| crystal | space group | experimental value | theory | volume per atom [Å³ per atom] |
|---|---|---|---|---|
| BiLi₂Mg₂Sb | P4mm, #99 | - | PBEsol+D3 | 23.7 |
| InNbO₄ | F4̄3m, #216 | InNbO4 (P2/c): volume 11.96 Å³/atom (diffraction) | HSE06 | 29.1 |